Computed values

1. Pd$_2$In (R3m, no. 160): PET-OMAD-S (machine-learned potential) elastic constant C44 59.21 GPa, Poisson's ratio (Hill average) 0.370, longitudinal speed of sound in a polycrystal 4.052 km/s, transverse speed of sound in a polycrystal 1.839 km/s, elastic Debye temperature 241.3 K
2. VTaNbC$_3$ (P$\bar{3}$m1, no. 164): PET-OMat-S (machine-learned potential) lowest optical phonon at the zone centre (negative if imaginary) 68.85 cm⁻¹
3. GeBi$_2$Te$_4$ (R$\bar{3}$m, no. 166): HSE06 hybrid DFT theoretical band gap 1.03 eV [experimental value: band gap 0.2 eV]
4. Sn$_2$GeSi (Pmm2, no. 25): r2SCAN meta-GGA volume 27.9 Å³ per atom
5. RhAl$_3$ (P6$_3$/mmc, no. 194): PBEsol+DMFT largest lasting moment of a d shell in the paramagnet 0.000 μB, largest instantaneous moment of a d shell 1.109 μB, mass enhancement of the quasiparticles 1.016
6. In$_2$GaPSb$_2$ (I$\bar{4}$m2, no. 119): DFT (PBEsol) (remark: without LO-TO splitting) top optical phonon 284 cm⁻¹
7. Ag2Au2SnPbO4 (C2): DFT (PBEsol) (remark: doubtful) hole mass (harmonic mean over directions) 0.440 m_e
8. Sn4S2SeTe (C2/m): r2SCAN meta-GGA lattice constant a 14.10 Å, lattice constant b 4.249 Å, lattice constant c 7.320 Å, density 5.724 g/cm³, mean distance to the nearest neighbour 2.918 Å, β of the conventional cell 99.50 °
9. Ca$_3$ZnO$_4$ (Pm, no. 6): r²SCAN+D3(BJ)-ATM (remark: without LO-TO splitting) top optical phonon 525 cm⁻¹
10. ZnAlPTe (R3m, no. 160): r2SCAN meta-GGA (remark: without LO-TO splitting) top optical phonon 398 cm⁻¹
11. Mg$_2$Y (I4/mmm, no. 139): r2SCAN meta-GGA lattice constant a 3.443 Å, lattice constant c 13.13 Å, density 2.934 g/cm³, mean distance to the nearest neighbour 3.189 Å
12. Ge$_7$Sn$_9$ (P3m1, no. 156): PET-OMat-S (machine-learned potential) (remark: metallic, and in good metals electrons carry most of the heat; the lattice part leaves out scattering by electrons, so may be too high) lowest optical phonon at the zone centre (negative if imaginary) 20.29 cm⁻¹, mean lattice thermal conductivity at 300 K 12.57 W/(m K), lattice thermal conductivity across the c axis at 300 K 14.12 W/(m K), lattice thermal conductivity along the c axis at 300 K 9.486 W/(m K), mean lattice thermal conductivity at 300 K with a single isotope of each element 13.23 W/(m K)